First-principles data

1. LiBr in Fm-3m, on the lattice of LiCl: r²SCAN mean electron mass 0.33 m_e
2. cubic SrTiO3 in Pm-3m, at 2 GPa: GW (G0W0@PBE) calculated smallest direct gap 3.702 eV; vs experimental value: SrTiO3 (perovskite, Pm-3m) at ambient pressure: smallest direct gap = 3.75 eV (ellipsometry)
3. wurtzite SiC, under biaxial strain of -0.75% in the (0001) plane: PBEsol volume 10 Å³/atom; vs experimental value: unstrained SiC (P63mc): volume = 10.34 Å³/atom (diffraction)
4. TlGa3AlN5 in R3m: r²SCAN density 6.894 g/cm³, mean distance to the nearest neighbour 1.951 Å, lattice constant a 3.242 Å, lattice constant c 40.52 Å, mean distance from the N site to its 4 nearest neighbours 2.005 Å
5. Ca2Mg3Si in R-3m: PET-OMAD-S (machine-learned potential) energy of formation -0.1 eV/atom
6. CuPt-ordered Ga2PAs in R3m, on the lattice of Al2PAs: HSEsol calculated smallest direct gap 1.540 eV; vs experimental value: GaP0.5As0.5 (alloy, F-43m): smallest direct gap = 2.04 eV (polycrystal, 1e+17 carriers per cm³, 300 K, electroreflectance)
7. Cd2Cu2S3Se in Cm: SevenNet-l3i5 (machine-learned potential) shear modulus (Hill average) 11.88 GPa, Young's modulus (Hill average) 33.35 GPa, Poisson's ratio (Hill average) 0.403, longitudinal speed of sound in a polycrystal 3.879 km/s, transverse speed of sound in a polycrystal 1.563 km/s, elastic Debye temperature 186.7 K
8. Cd4SSe2Te in P3m1, +1.5% (0001) biaxial strain, out-of-plane dimension fixed: PBE energy relative to the unstrained cell 3.682 meV/atom, mean in-plane stress, positive in tension 1.400 GPa
9. GaPO4 in I-4, fixed AlPO4 cell: PBE shear modulus (Hill average) 19.87 GPa, Young's modulus (Hill average) 46.88 GPa, elastic constant C11 59.15 GPa, elastic constant C12 -10.72 GPa, elastic constant C13 19.51 GPa
10. wurtzite ZnO, under 20 GPa pressure: PBEsol volume 11 Å³/atom; vs experimental value: ZnO (P63mc) at ambient pressure: volume = 11.80 Å³/atom (diffraction)
11. ZnTe in F-43m, under biaxial strain of +0.75% in the (001) plane: HSE06 calculated band gap 1.9 eV; vs experimental value: unstrained ZnTe (F-43m): band gap = 2.2 eV (approximate)
12. Cd3BN3 in P4/mmm: r²SCAN density of states within about 0.2 eV of the Fermi level 0.077 states/eV per atom